Simulation summary

When Mn2IrAu (P4/mmm, #123) is calculated with MACE-MPA-0 (machine-learned potential) (remark: not the ground state), the Voigt–Reuss–Hill shear modulus is 57.80 GPa, the Hill Young's modulus EH is 152.5 GPa, the elastic constant C11 is 204.1 GPa, the elastic constant C12 is 76.00 GPa, the elastic constant C13 is 130.5 GPa and the elastic constant C33 is 197.7 GPa. We ran PBEsol on a 2D slab of ordered HfSe1.5S0.5 and found that its ΔHf is -1.38 eV/atom. We ran PBEsol on the Al_{Ni} defect in CoNi3Si8 (Pm-3m, #221) (sublattice concentration 1/6) and found that its a-axis lattice constant is 5.433 Å, its mean distance between the dopant and its 8 nearest neighbours is 2.475 Å and its volumetric strain based on volume per atom is 4.517 %. When the (11-20) face of Co2NiSi6 (P-3m1, #164) (d_slab = 3.8 Å) is calculated with LDA, the calculated band gap Eg is 0.00 eV. We ran r2SCAN on the (001) face of TiAu2 (I4/mmm, #139) (d_slab = 16.9 Å) (remark: doubtful) and found that its work function is 5.08 eV. When a neutral Ge vacancy (site 2 of 3) in Ge3Si3N8 (Pm) (28-atom cell) is calculated with optB86b-vdW (remark: doubtful: the moment doesn't fit the electron count, so bands are partly filled on this k-mesh), the net spin magnetization integrated over the cell is 3.764 Bohr magnetons and the maximum site-projected spin moment is 0.689 Bohr magnetons. When a sheet of CrFeBr6 (R3) (2 layers) is calculated with rev-vdW-DF2 (remark: not the ground state), the electron affinity χ is 6.38 eV. We ran PBEsol on the Mn_{Co} defect in WCoSi4 (P4/mmm, #123) (sublattice concentration 1/4) and found that its mean density of states in a window of roughly ±0.4 eV centred on EF is 0.244 states/eV per atom. We ran revPBE+D3(BJ) on SrCaPCl (P4/mmm) and found that its calculated minimum direct band gap is 0.452 eV. When the N_{O} defect (site 4 of 5) in LaP3O9 (C2221, #20) (sublattice concentration 1/18) is calculated with HSE06@PBE, the calculated width of the largest electronic gap close to EF is 4.207 eV, the calculated occupied-unoccupied gap is 2.604 eV and the net spin magnetization integrated over the cell is 1 Bohr magnetons. We ran PET-OMat-S (machine-learned potential) on Ba2Mg4Pb3Sb (P-4m2, #115) and found that its cell volume per atom is 31.0 Å3/atom. We ran PBE on the (110) surface of NaAgO (F-43m) (4.0 Å film) and found that its surface energy γ is 0.27 J/m2. When YLuO3 (R32) is calculated with r2SCAN, the cell volume per atom is 14.1 Å3/atom. We ran MACE-MPA-0 (machine-learned potential) on the (010) surface of FeCoNi (Imm2) (3.5 Å film) and found that its surface energy γ is 2.22 J/m2. When the neutral Pd_{i} defect in BiPd (P63/mmc, #194) (cell size N_atoms = 32) is calculated with r2SCAN, the mean density of states in a window of roughly ±0.4 eV centred on EF is 0.457 states/eV per atom. We ran LDA on RuCo3Ni2 (Pmmm) and found that its mean density of states in a window of roughly ±0.2 eV centred on EF is 1.393 states/eV per atom, its spin polarisation in the vicinity of the Fermi level is -24.16 % and its maximum site-projected spin moment is 1.591 Bohr magnetons. When the In_{Nb} defect in NbW3Te8 (Pm, #6) (sublattice concentration 1/4) is calculated with r2SCAN+rVV10 (remark: doubtful: it includes the strain energy of another functional's geometry), the substitution energy is 2.79 eV. When a 2D slab of BiSbTe3 (P2/m, #10) (1-layer-thick film) is calculated with PBE+D3, the ΔHf is -0.11 eV/atom. We ran PBEsol on YAlGaN3 (Cc, #9) and found that its cell volume per atom is 12.7 Å3/atom. When the (11-20) face of AgGaSeTe (P3m1, #156) (d_slab = 9.6 Å) is calculated with PBEsol, the VBM depth below vacuum is 5.27 eV. When AgCu2Sn (P-6m2) is calculated with PET-OMAD-S (machine-learned potential) (remark: without LO-TO splitting), the highest-frequency Γ mode without LO–TO splitting is 250 cm⁻¹. When the neutral W_{Mo} defect in WMoGe2Si2 (Amm2, #38) (cell size N_atoms = 36) is calculated with r2SCAN, the mean outward displacement of first-shell atoms from the defect site is 0.002 Å and the largest displacement of a host atom is 0.007 Å. We ran PBEsol on the (100) surface of Sc2InN3 (C2/m) (9.6 Å film) and found that its surface energy γ is 2.20 J/m2. When the (100) surface of NaZnAs (P4/nmm) (10.3 Å film) is calculated with PBE+D3(BJ), the VBM depth below vacuum is 3.66 eV. When B1 NbC is calculated with PBE, the mean density of states in a window of roughly ±0.4 eV centred on EF is 0.380 states/eV per atom. When the (110) face of Fe2CoNi (P4/mmm, #123) (d_slab = 6.1 Å) is calculated with PBEsol, the nearest-neighbor distance averaged over all atoms is 2.377 Å, the vertical distance between the film's topmost and bottommost nuclei is 4.131 Å and the shortest interatomic distance is 2.324 Å. When the (001) face of rock-salt CsCl (Fm-3m, #225) (d_slab = 13.8 Å) is calculated with LDA, the electron affinity χ is 1.45 eV. We ran PW91 on a 2D slab of GeTe and found that its calculated band gap Eg is 0.94 eV. We ran PBEsol on RuCoNi (P3m1, #156) and found that its mean density of states in a window of roughly ±0.4 eV centred on EF is 1.493 states/eV per atom, its spin polarisation in the vicinity of the Fermi level is -18.41 % and its maximum site-projected spin moment is 1.486 Bohr magnetons. We ran PBE+D3(BJ) on the Bi_{Te} defect in wurtzite BeTe (x_Bi = 25%) and found that its calculated width of the largest electronic gap close to EF is 0.273 eV and its calculated occupied-unoccupied gap is 0.000 eV. Measurements on undoped BeTe (zincblende, F-43m) find a band gap of 2.7 eV. We ran PBE+D3(BJ) on the As_{Se} defect (next to 3 Mo) in SnMoSe4 (P-6m2, #187) (sublattice concentration 1/16) and found that its a-axis lattice constant is 3.531 Å, its unit cell dimension c is 12.08 Å, its mean distance between the dopant and its 3 nearest neighbours is 2.596 Å and its volumetric strain based on volume per atom is -2.035 %. We ran r2SCAN on the neutral V_{S} defect (site 2 of 5) in a sheet of Ti3S5Se (pure-element reservoirs, 27-atom supercell) and found that its E_f is 2.20 eV.